First-principles data

Task: estimate the HSE06 result for the V_N^{×} defect (site 5 of 6) in orthorhombic Sc4InGaN6 (Pmm2) (supercell of 24 atoms).
Answer: theoretical widest gap near the Fermi level 0.822 eV and theoretical gap between filled and empty levels 0.000 eV

Q: What does PBEsol give for the Be_Mg defect in wurtzite magnesium telluride (x_Be = 6.25%)?
A: The theoretical widest gap near the Fermi level is 2.397 eV and the theoretical gap between filled and empty levels is 2.397 eV.
As measured, undoped MgTe (β, wurtzite, P63mc) has a band gap of 3.49 eV (direct).

Task: estimate the PBEsol result for the B_P defect in orthorhombic Mg2PN3 (Cmc21) (on 1 of 6 sublattice sites) (remark: doubtful: the moment doesn't fit the electron count, so bands are partly filled on this k-mesh).
Answer: theoretical widest gap near the Fermi level 3.271 eV and theoretical gap between filled and empty levels 0.000 eV
In the lab, undoped Mg2PN3 (Cmc21) shows an optical gap of 5.0 eV (at an unstated temperature, by diffuse reflectance spectroscopy).

Task: estimate the DD-RSH-CAM result for Pb substituting for Mg (site 2 of 2) in Mg3V2O8 (Cmce) (1 in 6).
Answer: theoretical widest gap near the Fermi level 4.755 eV and theoretical gap between filled and empty levels 4.755 eV
Experiment gives undoped Mg3V2O8 (Cmce) an optical gap of 3.85 eV (fundamental absorption boundary, optical absorption).

Q: What does GAM give for Ge substituting for As in Ag2VAsO6 (P-1) (1 in 4)?
A: The theoretical widest gap near the Fermi level is 1.520 eV and the theoretical gap between filled and empty levels is 0.000 eV.

Task: estimate the HSE06+D3(BJ) result for Te substituting for Br (site 1 of 2) in SbBrCl3 (P1) (1 in 6) (remark: doubtful).
Answer: theoretical widest gap near the Fermi level 1.770 eV

Q: What does r2SCAN+D3(BJ) give for the S_Te^{×} defect (site 2 of 2) in orthorhombic TeS (P212121) (supercell of 32 atoms)?
A: The theoretical widest gap near the Fermi level is 1.140 eV and the theoretical gap between filled and empty levels is 1.140 eV.

Q: What does HSE06 give for the Cu_Nb defect in layered lithium niobite (on 1 of 8 sublattice sites)?
A: The theoretical widest gap near the Fermi level is 0.244 eV and the theoretical gap between filled and empty levels is 0.000 eV.

Q: What does r²SCAN give for the S_Se^{×} defect (next to 3 Pt) in trigonal Sn3PtS6Se2 (P3m1) (supercell of 36 atoms)?
A: The theoretical widest gap near the Fermi level is 0.692 eV and the theoretical gap between filled and empty levels is 0.692 eV.

Q: What does LDA give for the S_Sn^{×} defect (site 2 of 2) in trigonal Hf3Sn2S3Se7 (P3m1) (supercell of 45 atoms)?
A: The theoretical widest gap near the Fermi level is 0.576 eV and the theoretical gap between filled and empty levels is 0.576 eV.

Task: estimate the DD-PBE0 result for orthorhombic LaAuSTe (Pbcm).
Answer: theoretical widest gap near the Fermi level 1.094 eV and theoretical gap between filled and empty levels 1.094 eV

Task: estimate the PBEsol result for Si substituting for Al (site 1 of 3) in Ga2Al3N5 (R3m) (1 in 21).
Answer: theoretical widest gap near the Fermi level 2.799 eV and theoretical gap between filled and empty levels 0.000 eV
Experimentally, Ga2Al3N5 (alloy, P63mc) has a band gap of 5.0 eV (film, 10 K, band-edge photoluminescence peak).